Computed values

We ran DFT (r2SCAN) on scandium trichloride (ScCl3) (R-3) and found that its atomic volume is 28 A^3/atom. In experiments on it, the volume is 26.11 Å³/atom (293 K, diffraction).
When CsHgCl3 (I4/mcm) is calculated with r2SCAN+rVV10, the atomic volume is 30 A^3/atom. In experiments on CsHgCl3 (P21/c), the volume is 31.11 Å³/atom (diffraction).
We ran DFT (r2SCAN) on η-molybdenum monocarbide and found that its atomic volume is 10 A^3/atom.
We ran DFT (r2SCAN) on LiAs3O4Cl2 (P1) and found that its atomic volume is 17 A^3/atom.
When MgSbAsO6 (P312) is calculated with hybrid DFT (HSE06), the atomic volume is 11 A^3/atom.
We ran DFT (r2SCAN) on AcPtBi (P63mc) and found that its atomic volume is 29 A^3/atom.
We ran HSE06+D3 on Cu7Ga11S20 (P222) and found that its atomic volume is 19 A^3/atom.
We ran DFT (r2SCAN) on LiAlOS (P4/nmm) and found that its atomic volume is 14 A^3/atom.
We ran r2SCAN+rVV10 on K2SnTe3 (Cmc21) and found that its atomic volume is 41 A^3/atom. When K2SnTe3 (Cmce) is measured, the volume is 36.01 Å³/atom (170 K, diffraction).
We ran DFT (r2SCAN) on Li2BiSb (P4/mmm) and found that its atomic volume is 23 A^3/atom.
We ran r2SCAN+rVV10 on AcHO (R-3m) and found that its atomic volume is 18 A^3/atom.
When Sr2Re3O12I (P-1) (no spin) is calculated with DFT (r2SCAN), the atomic volume is 20 A^3/atom.
We ran DFT (r2SCAN) on Fe3AlC (R-3m) and found that its atomic volume is 11 A^3/atom.
We ran DFT (r2SCAN) on V3N2 (R-3m) and found that its atomic volume is 10 A^3/atom.
When La2Ni2I (P63/mmc) is calculated with r2SCAN+rVV10, the atomic volume is 26 A^3/atom.
When YPdGe (Imm2) is calculated with DFT (r2SCAN), the atomic volume is 19 A^3/atom.
We ran DFT (r2SCAN) on Y2ScTc2Si3 (Cmcm) and found that its atomic volume is 19 A^3/atom.
When RbInO2 (R-3m) is calculated with DFT (r2SCAN), the atomic volume is 16 A^3/atom.
We ran DFT (PBE) on CoRu2Ga3Ge2 (P-1) and found that its atomic volume is 15 A^3/atom.
When MoIrGe (Pnma) is calculated with DFT (r2SCAN), the atomic volume is 15 A^3/atom.
We ran DFT (r2SCAN) on NbIrB3 (Cmcm) and found that its atomic volume is 10 A^3/atom.
When α-sodium vanadium trioxide is calculated with r2SCAN+rVV10, the atomic volume is 13 A^3/atom. Experimentally, NaVO3 (Cc) has a volume of 13.74 Å³/atom (diffraction).
When Li2PbGeS4 (I-42m) is calculated with r2SCAN+rVV10, the atomic volume is 21 A^3/atom.
We ran DFT (r2SCAN) on Zn2SnAs2 (P-3m1) and found that its atomic volume is 21 A^3/atom.